1. InAlN2 [Pna21], (100) surface, 8.6 Å film: r2SCAN meta-GGA average nearest-neighbor distance ⟨dNN⟩ 1.891 Å, geometric slab thickness excluding atomic radii 6.805 Å, minimum distance between any two atoms 1.759 Å
2. hexagonal zinc telluride [P6₃mc, hexagonal]: DFT (PBEsol) average volume per atom 27.9 Å³/atom [expt.: volume = 27.59 Å³/atom (diffraction)]
3. orthorhombic TaNbC₂ [Pmma, orthorhombic], Sn on the Nb site (SnNb), 1 out of 8: RPBE (remark: doubtful: it includes the strain energy of another functional's geometry) ΔE_sub 5.44 eV
4. cubic TiCo₂Be [Fm-3m, cubic], (110) slab, thickness t = 3.9 Å: r2SCAN meta-GGA E_vac − EF 4.28 eV
5. Ta2O5 [Pmmn], (010) surface, 19.5 Å film: HSE06@PBE calculated VBM–CBM gap 2.85 eV [expt.: bulk Ta2O5 (phase not stated): band gap = 3.85 eV (crystalline)]
6. rhombohedral rubidium hexafluoroarsenate [R-3, rhombohedral], (11-20) slab, thickness t = 3.9 Å: RPBE calculated minimum direct energy gap 5.441 eV
7. NbW3S4Se4 [P3m1], neutral Nb-on-W antisite (site 2 of 3), 36-atom cell: PBE+D3(BJ) average displacement of first-nearest-neighbor atoms away from the defect site 0.031 Å, largest displacement magnitude among host-lattice atoms 0.044 Å
8. VGe2As [R3m]: rev-vdW-DF2 E_f 0.10 eV/atom
9. monoclinic Cd₂ZnSSe₂ [Cm, monoclinic], (010) slab, thickness t = 8.4 Å: RPBE (remark: doubtful: it includes the strain energy of another functional's geometry) surface energy per unit area 0.19 J/m2
10. rhombohedral VWCN [R3m, rhombohedral], (11-20) slab, thickness t = 9.0 Å: DFT (PBEsol) surface energy per unit area 2.43 J/m2
11. PtNiAl3, (11-20) film, about 8 Å thick, with Ru for the outermost Al: DFT (PBEsol) (remark: doubtful) E_vac − EF 4.96 eV
12. monoclinic Ga₃PAs₂ [Cm, monoclinic]: DFT (PBE) calculated maximum gap around the Fermi energy 0.566 eV, calculated energy gap between occupied and unoccupied states 0.566 eV
13. face-centered cubic barium metal, (111) slab, thickness t = 3.6 Å: r2SCAN meta-GGA (remark: doubtful) E_vac − EF 2.10 eV [expt.: Ba (Im-3m): work function = 2.5 eV (value at 0 K)]
14. orthorhombic IrNiSi₂ [Pmn2₁, orthorhombic], (100) slab, thickness t = 5.2 Å: DFT-LDA E_vac − EF 4.84 eV
15. Rh, (0001) film, about 11 Å thick, with Co for the outermost Rh: DFT (PBEsol) spin polarization near the Fermi level -9.51 %, largest atomic spin magnetic moment 2.039 Bohr magnetons
16. cubic MgHgIn₄S₈ [F-43m, cubic], Au on the Hg site (AuHg), 1 out of 4: r2SCAN+rVV10 net μ_spin per cell 0.980 Bohr magnetons, largest atomic spin magnetic moment 0.189 Bohr magnetons
17. cubic VRu₂Fe [Fm-3m, cubic], Ta on the vanadium site (Ta_V), 1 out of 8: DFT (PBEsol) ΔE_sub -0.11 eV
18. rhombohedral Cd₂Zn₅STe₆ [R3m, rhombohedral]: DFT (PBE) E_f -0.45 eV/atom
19. hexagonal In₂GaAlO₆ [P-6m2, hexagonal], neutral O vacancy (VO) (next to 3 Ga), 30-atom supercell, elemental reference states: DFT (PBEsol) formation enthalpy 4.38 eV
20. monoclinic Hf₂TiVN₄ [P2/m, monoclinic]: DFT (PBE) average DOS within approximately ±0.4 eV of the Fermi level 0.368 states/eV per atom, largest atomic spin magnetic moment 1.175 Bohr magnetons
21. NaCl-type gallium(III) nitride, (001) slab, thickness t = 12.8 Å: PET-OMat-S (machine-learned potential) surface energy per unit area 0.78 J/m2
22. AlBN2 [P3m1], (11-20) surface, 8.6 Å film: TPSS electron affinity (EA) 2.18 eV
23. trigonal RuCu₂Al₆ [P-3m1, trigonal], neutral Al antisite on the Ru site (AlRu), 36-atom supercell, elemental reference states: DFT (PBE) (remark: doubtful: it includes the strain energy of another functional's geometry) formation enthalpy 1.27 eV
24. TiGeSi [Fdd2]: WC average DOS within approximately ±0.2 eV of the Fermi level 0.354 states/eV per atom
25. trigonal HfSSe [P3m1, trigonal], 2D form, thickness 1 layer: vdW-DF-cx calculated minimum direct energy gap 1.553 eV
26. elemental silver, (0001)-oriented film, around 14 Å in thickness: WC calculated VBM–CBM gap 0.00 eV
27. monoclinic SnSSe [C2/m, monoclinic], 2D form, N = 2 layers: PBE+D3 electron affinity (EA) 5.29 eV
28. orthorhombic TiMo [Cmmm, orthorhombic], (010) slab, thickness t = 6.9 Å: EAM (force field) surface energy per unit area 1.76 J/m2
29. tetragonal zirconium dioxide [P4₂/nmc, tetragonal], (100) slab, thickness t = 7.2 Å: HSE06 hybrid DFT calculated minimum direct energy gap 5.183 eV [expt.: ZrO2 (tetragonal, P42/nmc): smallest direct gap = 5.87 eV (film, nanostructure, 5 nm layers in Al2O3 nanolaminate, Al2O3 absorption subtracted, optical transmission and reflection)]
30. greenockite (cadmium sulphide), (11-20) slab, thickness t = 8.3 Å: DFT (PBE) IP 6.11 eV [expt.: CdS (P63mc): ionisation energy = 7.26 eV (photoemission)]
31. trigonal CdZnS₂ [P3m1, trigonal], Ag on the Cd site (AgCd), 1 out of 9: HSE06 hybrid DFT calculated maximum gap around the Fermi energy 1.894 eV, calculated energy gap between occupied and unoccupied states 0.315 eV, largest atomic spin magnetic moment 0.150 Bohr magnetons
32. tetragonal CuIr [P4/mmm, tetragonal]: revPBE average volume per atom 13.7 Å³/atom